MS2 gives PbBiO2Cl in Cmcm a computed VBM–CBM gap of 2.10 eV. Measurements on it find an optical gap of 2.45 eV (at an unstated temperature, by diffuse reflectance, on a powder).